DFT results

ScCuCaSrO3S (P4/nmm) / HSE06 / calculated band gap 2.94 eV
Cd10P2O4S9F4 (P1) / HSE06 / calculated least direct gap 2.27 eV
AlBeLuO4 (Pnma) / HSE06 / calculated least direct gap 6.66 eV
TaLi2KSi4O12 (C2) / r2SCAN / bulk modulus 74 GPa
La5Si3 (I4/mcm) / r2SCAN / formation energy -0.67 eV/atom
Cd2Ti3B4 (P-3m1) / PBEsol / density 6.35 g/cm³ / energy above competing phases 5 meV/atom / states at Fermi level 0.24 per eV per atom
Ac6Ba2N7 (R-3m) / r2SCAN / net magnetic moment 0.00 μB/atom
rocksalt ThN (100) surface (Fm-3m), slab: large / the study of adsorption in BEEF-vdW (on RPBE's structures) / spread of the adsorption energy of H over BEEF-vdW's ensemble 0.16 eV
CuLiKPO4 (P2_12_12) / HSE06 / net magnetic moment 0.00 μB/atom
ordered Cs0.25Rb0.75VF3 (P6_3/mmc), face: (1 0 4) / r2SCAN / surface energy of the lowest termination of (104) 0.45 J/m²
CaFe2B4 (Immm) / r2SCAN (remark: the magnetic order is undecided) / net magnetic moment 0.66 μB/atom
OsCo2Ta3N (Fd-3m) / r2SCAN / bulk modulus 284 GPa
Pb4Pt3Pd (P-3m1) / r2SCAN / bulk modulus 103 GPa
VZnBiCaO6 (102) surface (P2_1) / r2SCAN / surface energy 0.61 J/m2
BiIn3Te (P2_1/m) / r²SCAN+rVV10 / bulk modulus 23 GPa
Ba2PbO6S (111) surface (Cmc2_1) / r2SCAN / surface energy 0.36 J/m2
Ti6ON (11-23) surface (P-31c) / r2SCAN / work function 3.47 eV
Mn2ZrF8·6H2O (C2/c) / r²SCAN+U+rVV10 / largest atomic moment 4.25 μB / magnetisation 0.00 T / lead of parallel spins over the best other order -2 meV per magnetic atom
Co7Mn (111) surface (Fm-3m) / RPBE / adsorption energy of O by RPBE -0.30 eV
PbPd3Fe (I4/mmm) / r2SCAN / formation energy -0.20 eV/atom
CuP15 (P2_1/c) / the study of doping limits (r²SCAN, against HSE06's band edges) / p-type doping limit above the valence-band top 0.62 eV / n-type doping limit below the conduction-band bottom 0.54 eV / lower doping limit 0.54 eV
AgY2LiTe4 (P2/m) / r²SCAN+rVV10 / density 5.89 g/cm³ / energy above competing phases 6 meV/atom / cohesive energy 4.24 eV/atom
Ti4MgN5 (I4/m), slab: large / r2SCAN / adsorption energy of H by r2SCAN 0.16 eV
Fe3Si (Fm-3m) / r2SCAN / volume 11.1 Å³/atom; vs experimental value: volume 11.24 Å³/atom (diffraction)